At the r²SCAN level, NiCo2RuSi8 (Pmmm) (+1.5% biaxial strain in the (001) plane, other dimensions held) shows a density of states within about 0.4 eV of the Fermi level of 0.331 states/eV per atom and a mean in-plane stress, positive in tension of 5.806 GPa.
At the PBE+D3(BJ) level, AlBNP (P-6m2) (-0.75% biaxial strain in the (0001) plane) shows a lowest optical phonon at the zone centre (negative if imaginary) of 52.51 cm⁻¹.
At the LDA level, ScGe2SbTe5 (P3m1) shows a hole mass (harmonic mean over directions) of 0.142 m_e.
At the PBE level, In3La (Pm-3m) shows a volume of 27.6 Å³/atom.
According to PBEsol, Pt2In3Al (Cmmm) (-4.5% biaxial strain in the (001) plane) has a density of states within about 0.4 eV of the Fermi level of 0.355 states/eV per atom and a mean in-plane stress, positive in tension of -9.304 GPa.
At the PBEsol level, SnWMn (P6_3/mmc) shows a density of states within about 0.2 eV of the Fermi level of 0.805 states/eV per atom, a spin polarisation near the Fermi level of -9.30 % and a largest spin moment on one atom of 2.492 μB.
According to LDA, SnMg2SiN4 (I-4) (+0.75% uniaxial strain along [100]) has a calculated band gap of 2.25 eV.
At the LDA level, VS2 (P-3m1) (remark: without LO-TO splitting) shows a top optical phonon of 446 cm-1. When VS2 (P-3m1) is measured, the highest zone-centre phonon is 390 cm⁻¹ (powder, 5 K, far-infrared absorption in a CsI pellet).
At the PBEsol level, HfZrSrBaO6 (Pmmm) shows a calculated band gap of 3.34 eV.
At the MACE-MPA-0 (machine-learned potential) level, Mo5B6 (Cmmm) (-1.5% biaxial strain in the (001) plane) shows an energy relative to the unstrained cell of 8.612 meV/atom and a mean in-plane stress, positive in tension of -9.255 GPa.
According to rSCAN, VTaO5 (Cm) (remark: doubtful) has a mean electron mass of 3.42 m_e.
At the SevenNet-0 (machine-learned potential) level, SnSi3Ge4 (P-43m) shows a volume of 23.4 Å³/atom.
According to SCAN, LiAuAgAl (F-43m) has a density of states within about 0.2 eV of the Fermi level of 0.249 states/eV per atom and a mean Fermi velocity of 12.81 10⁵ m/s.
At the PBE level, δ-MoN (P6_3mc) (+1.2% biaxial strain in the (0001) plane) shows a lattice constant a of 5.822 Å, a lattice constant c of 5.621 Å, a density of 8.851 g/cm³, a mean distance to the nearest neighbour of 2.154 Å, a shortest distance from Mo to its first shell of neighbours of 2.140 Å and a longest distance from Mo to its first shell of neighbours of 2.236 Å. Experiment gives unstrained MoN (hexagonal) a density of 9.18 g/cm³ (theoretical (full) density). Experiment gives unstrained MoN (hexagonal, P63mc) a = 5.725, c = 5.608 Å (superstructure cell with doubled axes).
According to PBEsol, Mn3Ru3In2C2 (Pmmm) (remark: not the ground state) has a volume of 12.7 Å³/atom.
At the LDA level, SnGe3 (P3m1) (-2.4% uniaxial strain along [0001]) shows a volume of 25.0 Å³/atom.